hexagonal IrSiTc6 [P-6m2, no. 187] by r2SCAN => E_form -0.20 eV per atom
triclinic Br2Ge2ORb4S7Sb2 [P1, no. 1], gap: HSE06, wavelength: 193, period: 100, width: 30, height: 150 by Meep, on r²SCAN with the gap of HSE06 => WGP extinction ratio at 193 nm 33.8 dB, wire grid polarizer transmission (193 nm) 28 %
monoclinic NaTe4V2 [C2/m, no. 12] by PBEsol => largest atomic magnetic moment 0.51 Bohr magnetons, magnetization 0.00 T, absolute spin polarisation at the Fermi level 0.00 %
monoclinic beryllium diphosphide (BeP2) [C2/c, no. 15] by r2SCAN => K_0 95 GPa
rhombohedral MoO6Sc3 [R-3, no. 148] by r²SCAN+U => mean free path at which the normalized cumulative κ_ph reaches 0.5 at room temperature in r²SCAN+U BTE calculations 64.0 nm, Γ_4ph/Γ_total of heat-carrying phonons at room temperature (r2SCAN+U, BTE) 2.5 %
orthorhombic BNbNi [Pnma, no. 62] by r2SCAN => G-modulus 171 GPa, Young's modulus (Y) 424 GPa
rhombohedral As2Ga2Ge2Mg [R-3m, no. 166] by r²SCAN+rVV10 => G-modulus 42 GPa, Young's modulus (Y) 106 GPa
α-gallium(III) oxide [R-3c, no. 167] by HSE06 => E_form -1.93 eV per atom [expt.: Ga2O3 (C2/m): formation enthalpy -1089 kJ/mol, or -2.257 eV/atom (298.15 K)]
orthorhombic HfO4Pb2 [Pbam, no. 55] by B3LYP => magnetic moment 0.00 μB per atom
Ca9Pd [P-31m] by r2SCAN => spectral width of the transparent region above the lowest plasmon frequency 0.00 eV, photon-energy span of the hyperbolic band 0.00 eV, chroma C* 9, CIE L* 90, CIE a* -2, b* (yellowness/blueness) 9
α-Bi2O5Se [Aem2, no. 39] by r2SCAN => high-frequency dielectric constant 4.78
cubic Al5Se8 [F-43m, no. 216] by Meep, on r²SCAN+rVV10 => dense-line contrast of the mask 96.8 %, mask-induced best-focus difference between two pitches 5.1 nm
CsScSnS4 [C2/m] by HSEsol (remark: without LO-TO splitting) => maximum zone-center phonon frequency (no LO-TO splitting) 361 cm-1
LiGaO2 [Pmc21] by HSE06 => volume 10.7 Å3/atom [expt.: LiGaO2 (Pna21): volume 10.75 Å³/atom (diffraction)]
trigonal Ba2LaTe2Zn [P-3m1, no. 164] by r2SCAN => magnetic moment 0.00 μB per atom
TlNbO2Cl2 [Amm2] by r²SCAN+rVV10 => K_0 59 GPa
Li2Mn2N3 [C2/m], (31-1) surface by r2SCAN => work function φ 3.79 eV
monoclinic O5SeW [P21/m, no. 11] by r2SCAN => high-frequency dielectric constant 4.27
triclinic ordered Hf0.25Ti0.75O2 [P-1, no. 2] by HSE06 => calculated minimum direct energy gap 4.18 eV
orthorhombic CsGeLuO4 [Pna21, no. 33] by r²SCANh => calculated energy band gap 5.08 eV
tetragonal BBe2CuSe4 [I-42m, no. 121], temperature: 300 by HSE06 => lattice thermal conductivity along the most conductive direction at room temperature from the Boltzmann transport equation with HSE06 18.80 W m⁻¹ K⁻¹, HSE06-BTE average κ_lat at room temperature with no isotope scattering 20.13 W m⁻¹ K⁻¹, τ_4ph⁻¹/τ_tot⁻¹ for heat-carrying phonons at room temperature (HSE06, Boltzmann equation) 7.5 %, κ-weighted median phonon MFP (HSE06, BTE, 300 K) 185.5 nm, phonon thermal conductivity along a at room temperature from the BTE with HSE06 force constants 18.22 W m⁻¹ K⁻¹, lattice thermal conductivity along the b axis at room temperature from the Boltzmann transport equation with HSE06 18.22 W m⁻¹ K⁻¹
ScZr3N [Pm-3m] by r²SCAN, from the Fermi surface => ⟨ω_p⟩ 3.37 eV
KHg2F5 [P21/c] by r2SCAN => volume 14.6 Å3/atom
TaMo2N [I4/mmm], no spin by r2SCAN => volume 13.5 Å3/atom
Nb5MoNiCuB6 [Cm], (001) surface, no spin by r2SCAN => specific surface energy 2.87 J/m^2
rhombohedral Ni3O14Y4Zr [R-3m, no. 166], temperature: 300, grain: 50, mass of: Y, mass: 44.0 by Boltzmann equation in PET-MAD, on a structure that the potential relaxed and DFT didn't, with Y's mass set to 44 => average lattice thermal conductivity at room temperature for a grain size of 50 nm (BTE, machine-learning potential, atomic mass of one element changed) 2.74 W m⁻¹ K⁻¹
trigonal Ga2Li2Nb2O9 [P-3c1, no. 165] by HSE06 => E_form -2.35 eV per atom
spinel magnesium cobaltite, temperature: 300 by r2SCAN => κ_ph ∥ c (300 K, BTE, r2SCAN) 64.18 W m⁻¹ K⁻¹, r2SCAN lattice thermal conductivity to linear CTE ratio κ_L/α at room temperature 14.23 MW/m
monoclinic Sc4SiTe3 [P2/c, no. 13], (0 1 1) facet by r2SCAN => work function φ 3.39 eV
rhombohedral AgAlBe2O4 [R-3m, no. 166], temperature: 300 by r2SCAN => κ_ph ∥ c (300 K, BTE, r2SCAN) 27.49 W m⁻¹ K⁻¹
hexagonal N2ThZn [P63/mmc, no. 194] by HSE06 => calculated energy band gap 2.73 eV
orthorhombic CuC5O2N2H3Br [Pmc21, no. 26] by r²SCAN, for the best-conducting or the mean polarisation => energy ħω_pl of the lowest plasma resonance (highest-conductivity or mean polarisation) 1.01 eV